Calculated properties

crystal, space group, case, functional, remark, result, experiment
ReRu, R-3m, "(10-10) surface, 3.9 Å film", DFT (PBEsol), -, WF 4.82 eV, -
CuAl2, Cmmm, -, PET-OMAD-S (machine-learned potential), -, volume 14.1 Å3/atom, CuAl2 (I4/mcm): volume = 14.96 Å³/atom (diffraction)
Li4H3O3Br, P21/m, -, r²SCAN+D3(BJ), -, CBM effective mass 0.54 m0, -
wurtzite CdS, P63mc, "(10-10) surface, 7.3 Å film", PBE+D3, -, valence band maximum below the vacuum level 5.96 eV, CdS (P63mc): ionisation energy = 7.26 eV (photoemission)
ScGaAlN3, P3m1, "S substituting for N (site 1 of 6), 5.56% S", DFT (PBE), "doubtful: the moment doesn't fit the electron count, so bands are partly filled on this k-mesh", cell spin magnetic moment 0.750 μ_B; maximum atom-resolved spin moment 0.152 μ_B, -
tetragonal Mn2As, -, "(001) surface, 19.0 Å film", DFT (PBEsol), -, net spin moment 1.71 μ_B/atom, -
TiO2, Pnma, "(001) surface, 18.0 Å film", r2SCAN meta-GGA, -, electron affinity (EA) 3.81 eV, "TiO2 (rutile, P42/mnm): electron affinity = 3.9 eV (approximate)"
MgGeN2, P3m1, -, DFT (PBE), -, elastic constant C44 54.83 GPa; νH 0.268; polycrystalline longitudinal sound velocity 7.234 km/s; transverse sound velocity vt of the polycrystalline aggregate 4.070 km/s; θD from elastic constants 583.6 K, -
B2 SrCd, -, -, PBE+D3(BJ), -, electronic density of states near the Fermi level (within about 0.4 eV) 0.721 states/eV per atom, -
MgCd2O3, P3m1, "(11-20) surface, 5.1 Å film", DFT (PBEsol), -, surface energy γ 0.93 J m⁻², -
GeSi2C2Sn, P3m1, -, PET-MAD-S 1.6 (machine-learned potential), -, shear modulus (VRH average) 77.41 GPa; Hill-averaged Young's modulus 192.2 GPa; elastic constant C11 214.0 GPa; elastic constant C12 68.09 GPa; elastic constant C13 65.67 GPa; elastic constant C33 302.1 GPa, -
KLiTa2O6, R3, "neutral tantalum vacancy (site 1 of 2), 30-atom cell", r2SCAN meta-GGA, -, cell spin magnetic moment 5 μ_B; maximum atom-resolved spin moment 1.016 μ_B, -
NaLiAl2Se4, C2221, "(010) surface, 9.6 Å film", r²SCAN+rVV10, -, electron affinity (EA) 3.44 eV, -
KHgAs, P63/mmc, "neutral arsenic vacancy, 24-atom cell", PBE+D3, doubtful, cell spin magnetic moment 0.271 μ_B; maximum atom-resolved spin moment 0.013 μ_B, -
Mg2Zn2SeTe3, Pmm2, -, DFT (PBE), -, crystallographic density Dx 4.408 g/cm^3; mean nearest-neighbor separation 2.631 angstrom; a 4.385 angstrom; lattice parameter b 8.824 angstrom; unit cell dimension c 6.241 angstrom; average distance between Mg and its 4 nearest neighbours 2.747 angstrom, -
Li2CrO4, Cmcm, "neutral oxygen vacancy (2-fold site), 28-atom cell", PBE0, -, calculated highest occupied to lowest unoccupied eigenvalue gap 1.838 eV; cell spin magnetic moment 2 μ_B; maximum atom-resolved spin moment 1.388 μ_B, -
ε-Cu3Sn, Pmmn, "(100) surface, 8.4 Å film", PW91, -, electronic density of states near the Fermi level (within about 0.2 eV) 0.313 states/eV per atom, -
Cs2S3, Cmc21, "(100) surface, 7.6 Å film", DFT (PBE), -, valence band maximum below the vacuum level 3.84 eV, -
ordered Sn0.5Si0.5O2, C2221, -, DFT (PBEsol), -, CBM effective mass 0.54 m0, -
Hf2Ti3N5, R-3m, "C substituting for N (next to 3 Hf and 3 Ti), 6.67% C", DFT (PBE), -, a 3.104 angstrom; unit cell dimension c 37.81 angstrom; average distance from the dopant site to its 6 nearest neighbors 2.170 angstrom; volumetric strain based on volume per atom 0.539 %, -
ordered Sc0.5Al0.5N, P3m1, -, r2SCAN meta-GGA, -, a 3.323 angstrom; unit cell dimension c 5.184 angstrom; crystallographic density Dx 3.347 g/cm^3; mean nearest-neighbor separation 1.939 angstrom; minimum distance between any two atoms 1.874 angstrom, -
KSbSe2, P2/c, "(001) surface, 12.5 Å film", DFT (PBEsol), -, calculated VBM–CBM gap 0.97 eV, -
Cu3TaSeS3, R3m, -, rSCAN, doubtful: it includes the strain energy of another functional's geometry, "E_mix (ref. Cu3TaS4 and Cu3TaSe4, both P-43m) -2.802 meV per atom", -
VGe2Sb, R3m, -, DFT (PBE), doubtful: it includes the strain energy of another functional's geometry, ΔHf 0.23 eV atom⁻¹, -
ordered Zr0.5Ti0.5N, R-3m, -, DFT-LDA, -, electronic density of states near the Fermi level (within about 0.2 eV) 0.376 states/eV per atom, -
C, -, "substitutional nitrogen in a sheet, 3.12% N", DFT (PBE), -, vertical distance between the top and bottom atoms 0.000 angstrom; average distance from the dopant site to its 3 nearest neighbors 1.413 angstrom; ΔA_atom/A_atom -0.381 %, -
RuCoGeSi, P21, "(100) surface, 4.6 Å film", DFT (PBEsol), -, electronic density of states near the Fermi level (within about 0.2 eV) 0.973 states/eV per atom; DOS spin polarization near EF -23.35 %; maximum atom-resolved spin moment 0.471 μ_B, -
alpha-SnS, Pnma, "sheet, 3 layers", DFT-LDA, -, electron affinity (EA) 3.74 eV, "SnS (Pnma): electron affinity = 3.65 eV (single crystal, 300 K, XPS and IPES)"
C15 CaPt2, Fd-3m, "In substituting for Pt, 1 in 16", AM05, doubtful: it includes the strain energy of another functional's geometry, substitution energy 0.40 eV, -
SiGe2N4, P21/m, -, DFT (PBE), -, B0 193 GPa, -
Nb3V, Pmma, -, DFT (PBEsol), -, electronic density of states near the Fermi level (within about 0.2 eV) 1.427 states/eV per atom; shear modulus (VRH average) 35.71 GPa; Hill-averaged Young's modulus 100.6 GPa; νH 0.408; polycrystalline longitudinal sound velocity 5.263 km/s; transverse sound velocity vt of the polycrystalline aggregate 2.070 km/s, -
akimotoite (MgSiO3), -, "(10-11) surface, 8.0 Å film", rigid-ion Morse (force field), -, surface energy γ 1.70 J m⁻², -